First-principles data

* wurtzite-stannite Cu$_{2}$CdGeS$_{4}$: r2SCAN+rVV10 ΔE$_{f}$ -0.52 eV/atom
* Ca$_{2}$SiS$_{4}$ [Pnma]: r2SCAN+rVV10 ΔE$_{f}$ -1.78 eV/atom
* Ti5Al3 [I4/mcm]: DFT (r2SCAN) ΔE$_{f}$ -0.33 eV/atom
* TiW$_{7}$Si$_{16}$O$_{48}$ [C2]: r2SCAN+U ΔE$_{f}$ -2.72 eV/atom
* ScMoN$_{2}$ [P6$_{3}$/mmc]: DFT (r2SCAN) ΔE$_{f}$ -1.24 eV/atom
* Sb4As2Se3 [C2/m]: r2SCAN+rVV10 ΔE$_{f}$ -0.09 eV/atom
* Mg16Ge7Si8CN32 [P1]: r2SCANh ΔE$_{f}$ -0.96 eV/atom
* NaZrNi [Cmcm]: DFT (r2SCAN) ΔE$_{f}$ -0.10 eV/atom
* LaYO$_{2}$(O$_{2}$) [Cm]: hybrid DFT (HSE06) ΔE$_{f}$ -3.00 eV/atom
* PbY4Ti3O14 [R-3m]: DFT (r2SCAN) ΔE$_{f}$ -3.31 eV/atom
* TiCoSi [P-62m]: DFT (r2SCAN) ΔE$_{f}$ -0.74 eV/atom
* K$_{24}$Ag$_{7}$InF$_{48}$ [P-1]: DFT (r2SCAN) ΔE$_{f}$ -2.43 eV/atom
* CeTh3O8 [R-3m]: hybrid DFT (HSE06) ΔE$_{f}$ -3.88 eV/atom
* NiGa$_{14}$AlO$_{24}$ [P1]: DFT (r2SCAN) ΔE$_{f}$ -2.08 eV/atom
* Ti$_{5}$In$_{2}$Sb [I4/mcm]: DFT (r2SCAN) ΔE$_{f}$ -0.26 eV/atom
* Nb$_{2}$FeCo$_{3}$ [P6$_{3}$/mmc]: DFT (r2SCAN) ΔE$_{f}$ -0.07 eV/atom
* LiBeSb [P6$_{3}$mc]: r2SCAN+rVV10 ΔE$_{f}$ -0.33 eV/atom
* AgZn$_{2}$O(BO$_{3}$) [P2$_{1}$/c]: HSEsol ΔE$_{f}$ -1.57 eV/atom
* Cu$_{2}$InBSe$_{4}$ [I-4]: r2SCANh ΔE$_{f}$ -0.40 eV/atom
* spinel MnFe$_{2}$O$_{4}$ [Fd-3m]: r2SCAN+U ΔE$_{f}$ -1.83 eV/atom; vs measured: formation enthalpy = -1230 kJ/mol (298 K, thermochemical tables)
* Ga$_{3}$BN$_{4}$ [Cm]: DFT (r2SCAN) ΔE$_{f}$ -0.56 eV/atom
* W$_{2}$Mn$_{3}$Si [P6$_{3}$/mmc]: DFT (r2SCAN) ΔE$_{f}$ -0.14 eV/atom
* Mg$_{8}$Zn$_{8}$Si$_{16}$BiAs$_{31}$ [P1]: HSEsol ΔE$_{f}$ -0.30 eV/atom
* Bi2O2Se [I4/mmm]: r2SCAN+rVV10 ΔE$_{f}$ -1.11 eV/atom; vs measured: formation enthalpy = -438 kJ/mol (give or take 0.035, at 298 K, from decomposition pressures)